DFT results

crystal & symmetry & case & method & remark & result & experimental value \\
\hline
C1 Sn7 & P-43m, no. 215 & - & PBEsol & - & density of states within about 0.2 eV of the Fermi level 0.343 states/eV per atom & - \\
O6 Sn1 Sr1 Ti2 & Fm-3m, no. 225 & - & SevenNet-0 (machine-learned potential) & - & energy of formation -2.70 eV per atom & - \\
L10 PtZn & - & - & PBE & - & volume 14.6 Å³ per atom & volume = 14.40 Å³/atom (diffraction) \\
cubic BaPbO$_{3}$ & - & - & PET-OMat-S (machine-learned potential) & - & bulk modulus 101 GPa & - \\
Ge1 Hf5 N8 & I-4, no. 82 & - & mBJ & - & mean electron mass 0.88 electron masses & - \\
cubic perovskite PbSnO$_{3}$ & - & 2 GPa & PBEsol & - & volume 13.3 Å³ per atom & PbSnO3 (Fd-3m) at ambient pressure: volume = 15.39 Å³/atom (diffraction) \\
Ni1 O1 & R-3m, no. 166 & under biaxial strain of +3% in the (11-20) plane, other dimensions fixed & rigid-ion Morse (force field) & - & energy relative to the unstrained cell 21.78 meV/atom; mean in-plane stress, positive in tension 11.72 GPa & - \\
S3 Se1 Ti2 & - & ultrathin sheet, uniaxial Δa/a$_{0}$ = -1%, with a the shortest lattice vector & r2SCAN & - & calculated band gap 0.49 eV & - \\
In2 O1 & Pn-3m, no. 224 & - & rVV10 & - & density of states within about 0.2 eV of the Fermi level 0.592 states/eV per atom & - \\
Al1 Ga1 In2 O6 & P-6m2, no. 187 & 3 GPa & PBE & without LO-TO splitting & top optical phonon 713 cm⁻¹ & - \\
Al1 As1 Ga1 Sb1 & Pmm2, no. 25 & under biaxial strain of -3% in the (001) plane, other dimensions fixed & SevenNet-0+D3(BJ) (machine-learned potential) & - & lowest optical phonon at the zone centre (negative if imaginary) 68.88 cm⁻¹ & - \\
Ge3 Hf3 N8 & R3, no. 146 & - & PBE & without LO-TO splitting & top optical phonon 804 cm⁻¹ & - \\
Al1 Ga1 N2 & P3m1, no. 156 & uniaxial strain ε = +2% along [0001] & SevenNet-l3i5+D3(BJ) (machine-learned potential) & - & volume 11.1 Å³ per atom & - \\
wurtzite CdO & P6$_{3}$mc, no. 186 & - & r2SCAN & - & density 6.474 g/cm³; mean distance to the nearest neighbour 2.200 Å; lattice constant a 3.665 Å; lattice constant c 5.663 Å; mean distance from the Cd site to its 4 nearest neighbours 2.207 Å & CdO (rock-salt, Fm-3m): density = 8.15 g/cm³ \\
Mo5 N6 Zr1 & C2/m, no. 12 & - & rev-vdW-DF2 & - & density of states within about 0.4 eV of the Fermi level 0.391 states/eV per atom & - \\
Sb2 Se1 Te2 & - & ultrathin sheet, uniaxially strained by +1% along a shortest lattice vector, transverse dimensions unchanged & PBEsol & without LO-TO splitting & top optical phonon 184 cm⁻¹ & - \\
C2 Si1 Ta1 & R3m, no. 160 & - & r2SCAN & doubtful: it includes the strain energy of another functional's geometry & energy of formation -0.01 eV per atom & - \\
SnSi2Ge3 & Cc & - & PBE & doubtful & mean electron mass 0.13 electron masses & - \\
Li1 Na5 Se6 & P-62m, no. 189 & uniaxially strained by +1.6% along [001], zero transverse strain & LDA & - & density of states within about 0.4 eV of the Fermi level 0.309 states/eV per atom & - \\
GeBi2Se2Te2 & - & sheet & HSE06@PBE & doubtful & ionization potential 6.26 eV & - \\
Cs2 I6 Li1 Sb1 & Fm-3m, no. 225 & +0.75% (001) biaxial strain & PBEsol & without LO-TO splitting & top optical phonon 215 cm⁻¹ & - \\
hexagonal-diamond Ge & P63/mmc & - & LDA & - & volume 22.7 Å³ per atom & Ge (Fd-3m): volume = 22.64 Å³/atom (298 K, diffraction) \\
TiNbAlC & P-3m1 & -4.5% uniaxial strain along [0001] & r2SCAN & - & volume 13.9 Å³ per atom & - \\
M'-LuTaO4 & P2/c & at 5 GPa & PBE & - & enthalpy relative to the P-4m2 structure -173.9 meV/atom & - \\
c-ZrO$_{2}$ & - & - & LAK & - & hole mass (harmonic mean over directions) 0.723 m_e & - \\
InS & - & sheet, +2.4% uniaxial strain along a shortest lattice vector, other dimensions held & PBEsol & - & mean distance to the nearest neighbour 2.522 Å; height between the outermost atoms 5.107 Å; shortest distance from S to its first shell of neighbours 2.522 Å; longest distance from S to its first shell of neighbours 2.533 Å & - \\
Ca1 O3 Zr1 & P3m1, no. 156 & +2% (0001) biaxial strain & HSE06@PBE & - & calculated smallest direct gap 5.628 eV & - \\
MnCuInAl & P4mm & - & r2SCAN & - & net moment 0.77 μB per atom & - \\
Hf2Au & I4/mmm & - & PBEsol & - & density of states within about 0.2 eV of the Fermi level 0.363 states/eV per atom; mean Fermi velocity 4.939 10⁵ m/s; Drude plasma energy (mean over directions) 3.767 eV; Drude plasma energy (in the basal plane) 3.860 eV; Drude plasma energy (along c) 3.575 eV; resistivity times mean free path, ρλ (mean over directions) 19.47 10⁻¹⁶ Ω m² & - \\
As1 Ca2 Li2 Sb1 & P4mm, no. 99 & - & PBEsol & - & mean electron mass 0.58 electron masses & - \\
Al1 B1 N2 & P-6m2, no. 187 & 2 GPa & MACE-MPA-0+D3(BJ) (machine-learned potential) & - & lowest optical phonon at the zone centre (negative if imaginary) -291.8 cm⁻¹ & - \\
marcasite-type RuAs$_{2}$ & Pnnm, no. 58 & uniaxially strained by +1.5% along [010], zero transverse strain & PBE+SOC & - & calculated band gap 0.46 eV & unstrained RuAs2 (Pnnm): band gap = 0.69 eV (powder, temperature-dependent resistivity) \\